Simulation summary

We ran r2SCAN+rVV10 on PbZnF6 (R-3, rhombohedral) and found that its mass per unit volume is 6.07 g/cm³, its energy relative to the most stable decomposition products is -22 meV/atom and its cohesive energy per atom is 3.58 eV per atom.

When In3SbTe3 (R3m, rhombohedral) (temperature: 300, bands: hse06, carriers: holes, doping: 19) is calculated with phonons at Γ and the response to a field (r2SCAN+rVV10), the static dielectric constant used in AMSET is 14.3 and the effective energy of the polar optical phonons is 17 meV.

We ran r2SCAN on Mg2InGa (Pmma, orthorhombic) (no spin) and found that its V/N is 20.6 Å³/atom.

We ran r2SCAN on CaZnIn (P63/mmc) and found that its fraction of incident solar radiation absorbed by a flat surface is 36 %, its −ε1/ε2 at 633 nm is 0.56, its optical reflectance for 633 nm light is 68 %, its luminous transmittance in daylight (10 nm film) is 31 %, its polarization contrast in reflectance at 633 nm is 5 points and its average interband ε2 from 800 to 2500 nm is 16.2.

We ran HSE06 on Th2N2S (P-3m1, trigonal) and found that its calculated minimum direct band gap is 2.61 eV.

We ran Boltzmann equation in PBEsol on barium disulfide (BaS2) (C2/c, monoclinic) (temperature: 300) and found that its isotropic average of κph at T = 300 K from the Peierls-Boltzmann equation at the PBEsol level is 2.45 W m⁻¹ K⁻¹, its phonon thermal conductivity κph in the direction where it is lowest, from the Boltzmann equation with the PBEsol functional at 300 K is 2.07 W m⁻¹ K⁻¹, its lattice thermal conductivity anisotropy κ_max/κ_min at 300 K (PBEsol, BTE) is 1.30, its mean relative phonon linewidth at 300 K (BTE, PBEsol) is 2.9 % and its coherence fraction κC/κL at 300 K (PBEsol, BTE) is 4 %.

We ran r2SCAN on LiZr2N3 (Cmcm, orthorhombic) and found that its high-frequency dielectric constant ε∞ is 7.53, its min. optical phonon freq. (Γ point) is 156 cm⁻¹, its highest Γ-point phonon frequency including LO–TO splitting is 865 cm⁻¹ and its mean infrared-active phonon frequency is 305 cm⁻¹.

We ran r2SCAN+rVV10 on YCuSi (P63/mmc, hexagonal) and found that its main component Vzz of the copper EFG tensor is 7.30 10²¹ V/m², its asymmetry parameter of the electric field gradient at the copper site is 0.00, its ν_NQR(⁶³Cu) is 19.41 MHz and its quadrupolar coupling constant CQ of copper-63 is 38.82 MHz.

We ran HSE06 on Cs2Hg3Ge2S8 (P-1, triclinic) and found that its calculated minimum direct band gap is 2.98 eV.

We ran r2SCAN+rVV10 on CsAlS2 (C2/c, monoclinic) (remark: without LO-TO splitting) and found that its ω_max(Γ) is 528 cm⁻¹.

When Y3AlN (Pm-3m, cubic) is calculated with r2SCAN, the mass per unit volume is 4.71 g/cm³, the energy relative to the most stable decomposition products is -74 meV/atom, the cohesive energy per atom is 5.21 eV per atom and the electronic density of states at the Fermi level N(EF) is 0.40 per eV per atom.

We ran r2SCAN+rVV10 on KNa2NiSn3 (Cmcm, orthorhombic) and found that its spin polarization of the current (negative for minority spin) is 0.0 %, its vF (rms) is 4.95 10⁵ m/s, its lowest plasma frequency ωp along any direction is 0.62 eV, its resistivity scaling figure of merit ρ0 × λ is 45.2 10⁻¹⁶ Ω m², its best-axis resistivity scaling figure of merit ρ0 × λ is 16.0 10⁻¹⁶ Ω m² and its resistivity times electron mean free path along the axis where the product is largest is 652.9 10⁻¹⁶ Ω m².

We ran r2SCAN on Li3H2F (P-3m1) and found that its V/N is 8.0 Å³/atom.

When La(CN2)Cl (P21/m, monoclinic) is calculated with r2SCAN, the V/N is 16.1 Å³/atom. Measurements on La(CN2)Cl (P21/m) find a volume of 15.92 Å³/atom (diffraction).

We ran r2SCAN+D4 on ScZr2O5Br (P21/m, monoclinic) and found that its min. optical phonon freq. (Γ point) is 39 cm⁻¹, its highest Γ-point phonon frequency including LO–TO splitting is 732 cm⁻¹ and its smallest eigenvalue of the total (electronic + ionic) static dielectric tensor is 8.31.

We ran optB86b-vdW on LaOI (P4/nmm) and found that its E_form is -2.92 eV per atom.

When CeRhIn (P-62m) is calculated with PBEsol, the logarithmic average phonon frequency ω_log is 8.4 meV and the λ⟨ω²⟩ is 42 meV².

When CoNiSi4 (R-3m, rhombohedral) is calculated with r2SCAN, the bulk resistivity at room temperature is 6.6 μΩ-cm.

We ran r2SCAN on hexalithium uranate (Li6UO6) (R-3m, rhombohedral) and found that its low-frequency dielectric constant is 6.6.

When Ba3CuZnSb3 (R3) is calculated with an independent-particle absorption spectrum (r2SCAN, shifted to HSE06's gap) (remark: by direct transitions alone, 0.49 eV above the indirect gap), the absorption onset (α = 1 μm⁻¹) is 1.21 eV.

When aluminium arsenate (AlAsO4) (Cmmm, orthorhombic) is calculated with time-dependent r2SCAN, the energy of the dominant peak in the electron energy-loss spectrum from time-dependent DFT is 27.1 eV.

We ran r2SCAN on CdZn(CO3)2 (P-1, triclinic) and found that its E_form is -1.53 eV per atom.

When Fr4CdP2 (Pnnm, orthorhombic) is calculated with r2SCAN+rVV10, the net magnetic moment μ is 0.00 μB per atom.

We ran phonons alone in r2SCAN, at 300 K on PrRh2Si2 (I4/mmm, tetragonal) and found that its electron mean free path λ at 300 K (r2SCAN) is 7.7 nm.

When NaZnInCl4 (Pnma) is calculated with HSE06, the calculated minimum direct band gap is 4.66 eV.

When Pb2V2O7 (P-1) is calculated with r2SCAN+rVV10, the net magnetic moment μ is 0.00 μB per atom.

We ran PBEsol on BaMgTl3 (I-4m2, tetragonal) and found that its mass per unit volume is 8.45 g/cm³ and its electronic density of states at the Fermi level N(EF) is 0.35 per eV per atom.

We ran anisotropic Eliashberg theory in r2SCAN on YNb4TcRu4 (R-3m) and found that its superconducting transition temperature from anisotropic Eliashberg theory with the r2SCAN functional is 13.4 K.

When SrCaIBr3 (P21, monoclinic) is calculated with r2SCAN, the net magnetic moment μ is 0.00 μB per atom.

We ran PBEsol on SrY3Pt2As4 (R3m, rhombohedral) and found that its calculated electronic band gap is 0.00 eV.

When K2PtCl6-type rubidium hexachlorozirconate (gap: G0W0) is calculated with the Bethe-Salpeter equation (on r2SCAN's bands), the Bethe-Salpeter binding energy Eb of the first singlet exciton is 1.805 eV, the E(first bright exciton) − E(S1) is 363 meV, the total oscillator strength per unit volume of the lowest-energy bright exciton is 1.52 per nm³, the oscillator strength of the first bright exciton along its strongest polarization direction is 1.5 per nm³ and the E(S1) − E(T1) is 207.2 meV.

When V4MoO13 (P1) (no spin) is calculated with r2SCAN, the mass per unit volume is 3.60 g/cm³ and the cohesive energy per atom is 5.77 eV per atom.